compound  symmetry  system  method  remark  result  measured
cubic gallium phosphide  -  (110)-oriented surface, 15.6 Å slab  DFT-r2SCAN  doubtful: it includes the strain energy of another functional's geometry  surface formation energy 0.90 J m-2  surface energy 1.9 J/m² (zinc-blende, (110) face)
NaAgSc₂Te₂Se₂  P4/mmm  -  DFT-PBEsol  -  average volume per atom 23.1 Å³/atom  -
marcasite-type ruthenium diphosphide  -  (010)-oriented surface, 11.7 Å slab  DFT-PBEsol  -  ionization potential (IP) 5.45 eV  -
TiSn₂S₆  C2/m  -  GLLB-SC  -  harmonic mean of the directional hole effective masses 0.548 m0  -
HfZrSe2Te2  P2/m  sheet, 2 layers  DFT-PBE  -  electronic density of states near the Fermi level (within about 0.2 eV) 0.185 states/eV per atom  -
LaSbTe  P4/nmm  -  PET-OMAD-S (machine-learned potential)  -  average volume per atom 31.0 Å³/atom  -
ZnWO4  P2/c  -  DFT-PBE  -  average volume per atom 11.4 Å³/atom  volume 11.07 Å³/atom (293 K, diffraction)
Ti₃Mo₃Al₁₁Ga  Cm  mid pair  DFT (LDA)  doubtful: the cells may differ in a second way, such as a distortion that only some of them made, so their differences needn't come from the stated change  electronic density of states near the Fermi level (within about 0.4 eV) 0.605 states/eV per atom  -
SiGe₃N₄O₂  P1  neutral Ge vacancy (VGe) (site 1 of 3), 30-atom supercell, referenced to the pure elements  SevenNet-0+D3(BJ) (machine-learned potential)  -  formation energy 9.75 eV  -
ordered Si₀.₅Ge₀.₅O₂  Pnc2  neutral Si-on-Ge antisite (SiGe), 24-atom supercell  GLLB-SC  -  calculated width of the largest electronic gap close to E_F 5.877 eV; calculated energy separation between the highest filled and lowest empty states 5.877 eV  -
ReMoO₆  P4mm  Nb-on-Mo substitution (NbMo), sublattice concentration 1/4  DFT-PBE  -  unit-cell parameter a 5.340 angstrom; lattice parameter c 3.942 angstrom; average distance from the dopant site to its 6 nearest neighbors 1.996 angstrom; relative change in mean atomic volume 2.058 %  -
germanium monosulfide (GeS)  R3m  neutral S vacancy (VS), S-rich limit, 32-atom supercell  RPBE  doubtful: it includes the strain energy of another functional's geometry  formation energy 1.20 eV  -